Task: estimate the r2SCAN+U+rVV10 result for CdMn2O6W (R3, No. 146).
Answer: V/N 12 Å³/atom

Task: estimate the r2SCAN meta-GGA result for Cs2H6KMn (I4/mmm, No. 139).
Answer: bulk modulus B 20 GPa

Q: What does r2SCAN meta-GGA give for Cu2SiO5 (P-1)?
A: The calculated band gap E_g is 0.0 eV.

Q: What does r2SCAN meta-GGA give for F16Li14Mg (I4/mmm, No. 139)?
A: The formation energy from the elements is -3.2 eV per atom.

Task: estimate the r2SCAN meta-GGA result for Ca3HfO5 (P-1, No. 2).
Answer: calculated minimum direct band gap 4.36 eV

Q: What does r2SCAN+rVV10 give for Sb3Te7 (C2, No. 5)?
A: The crystal density is 6.37 g/cm^3, the decomposition energy (negative if stable) is 7 meV atom⁻¹, the cohesive energy is 2.68 eV per atom and the N(E_F) is 0.08 per eV per atom.

Q: What does r2SCAN+rVV10 give for AlOPZn (Pca2_1, No. 29)?
A: The formation energy from the elements is -1.4 eV per atom.

Q: What does r2SCAN+U give for Al3Cu4FeO8 (P2/m, No. 10)?
A: The bulk modulus B is 178 GPa.

Q: What does r2SCAN+rVV10 give for Ac3BiS3 (R3c, No. 161)?
A: The crystal density is 8.03 g/cm^3, the decomposition energy (negative if stable) is 65 meV atom⁻¹ and the cohesive energy is 5.44 eV per atom.

Task: estimate the r2SCAN+D4 result for the (106) surface of β-TeO2 (Pbca).
Answer: surface energy per unit area 0.3 J m-2

Task: estimate the r2SCAN meta-GGA result for Ge2ScV2Y (P4/nmm, No. 129).
Answer: formation energy from the elements -0.7 eV per atom

Task: estimate the HSE06, with r2SCAN's spin-orbit correction and a shift set by hand result for CdSe2Zn (P-4m2, No. 115) (light: lamp, lifetime: 1, gap: HSE06, bands: semilocal, shift: 0.09) (remark: with an input set by hand).
Answer: calculated bandgap of the PV cell absorber 1.77 eV
In experiments on CdSe2Zn (alloy, F-43m), the band gap is 2.1 eV (experimental value quoted from Adachi's 2009 compilation).

Task: estimate the r2SCAN meta-GGA result for Ca2Ge5La3 (C222_1, No. 20).
Answer: V/N 27 Å³/atom

Task: estimate the r2SCAN meta-GGA result for Ni2V (Cmcm, No. 63).
Answer: V/N 11 Å³/atom
When Ni2V (Immm) is measured, the volume is 11.57 Å³/atom (diffraction).

Q: What does r2SCAN meta-GGA give for BeB2 (F-43m)?
A: The bulk modulus B is 222 GPa.
As measured, BeB2 (P6/mmm) has a bulk modulus of 163 GPa (ceramic, contains a small amount of Be2B, sample density 2.25 g/cm3).

Task: estimate the r2SCAN+U, by a search for non-collinear orders result for murdochite (Cu6O8Pb).
Answer: net magnetisation with non-collinear spins allowed 0.00 μB per formula unit

Q: What does r2SCAN meta-GGA give for La2Mg3Ge3 (Pbam)?
A: The crystal density is 4.81 g/cm^3, the decomposition energy (negative if stable) is 61 meV atom⁻¹, the cohesive energy is 3.72 eV per atom and the N(E_F) is 0.07 per eV per atom.

Q: What does r2SCAN+rVV10 give for FeCN3H6Se2 (P-1, No. 2)?
A: The bulk modulus B is 16 GPa.

Q: What does r2SCAN meta-GGA give for FeGa2Mn (P4/mmm, No. 123)?
A: The formation energy from the elements is -0.2 eV per atom.

Task: estimate the r2SCAN+rVV10 result for Mg3Rh2Sb4 (R3, No. 146).
Answer: V/N 22 Å³/atom

Task: estimate the r2SCAN+rVV10 result for CaCrSb (P4/nmm, No. 129).
Answer: total magnetic moment per atom 0.0 μB/atom

Q: What does r2SCAN meta-GGA give for AuO2 (gold dioxide) (P2_1/c, No. 14)?
A: The crystal density is 11.26 g/cm^3, the cohesive energy is 2.90 eV per atom and the N(E_F) is 0.353 per eV per atom.

Task: estimate the HSE06 hybrid DFT result for KS4Ta (P1, No. 1).
Answer: V/N 31 Å³/atom

Task: estimate the vdW-DF3-opt2 result for GeSbTe (P-3m1, No. 164).
Answer: crystal density 6.15 g/cm^3, decomposition energy (negative if stable) 24 meV atom⁻¹ and N(E_F) 0.08 per eV per atom